DFT results

At the r2SCAN+rVV10 level, an ultrathin sheet of WTe$_{2}$ (Pmn2$_{1}$) (layer number N = 1) shows a WF of 4.47 eV. Experimentally, WTe2 (Pmn21) has a work function of 4.9 eV ((001) face, laser ARPES).